Calculated properties

When monoclinic ZrV₂WN₂ (#11) is calculated with PBEsol, the volume per atom is 11.6 Å³ per atom. When triclinic Y₄AlIn₃O₁₂ (#2) is calculated with PBEsol, the volume per atom is 12.2 Å³ per atom. We ran BEEF-vdW on monoclinic C₈H₂Cl₄O₄ (#12) (at 3 GPa) and found that its volume per atom is 13.3 Å³ per atom. When unstrained SiC (24-layer polytype, R3m) is measured, the volume is 10.37 Å³/atom (diffraction). When 27H-SiC (#156) (-0.5% biaxial strain in the (0001) plane) is calculated with r2SCAN, the volume per atom is 10.2 Å³ per atom. We ran rev-vdW-DF2 on monoclinic Zr₂TiPtS₈ (#10) (+1.2% uniaxial strain along [010]) and found that its volume per atom is 20.8 Å³ per atom. Experiment gives GdAg2In (Fm-3m) a volume of 21.12 Å³/atom (diffraction). When tetragonal GdAg₂In (#123) (P4/mmm order with 33% unlike pairs) is calculated with PET-OMat-S (machine-learned potential), the volume per atom is 23.3 Å³ per atom. We ran r2SCAN on Hg3AlSn4 (Cmmm) (remark: doubtful: it relaxed to a cell whose proportions differ from the given one's by over 8%) and found that its volume per atom is 25.1 Å³ per atom. We ran PBEsol on rhombohedral BaBiF₆ (#166) (at 8 GPa) and found that its volume per atom is 14.4 Å³ per atom. When trigonal NbSn₂Se₄Te₂ (#156) is calculated with rev-vdW-DF2, the volume per atom is 26.1 Å³ per atom. Measurements on KCdF3 (Pnma) find a volume of 16.13 Å³/atom (diffraction). We ran TPSS on cubic perovskite KCdF₃ and found that its volume per atom is 17.6 Å³ per atom. We ran PET-OMAD-S (machine-learned potential) on orthorhombic TiIrSi (#62) (+1% uniaxial strain along [001]) and found that its volume per atom is 14.3 Å³ per atom. We ran HSE06 on trigonal CoAg₃Au₃In₅ (#156) and found that its volume per atom is 22.1 Å³ per atom.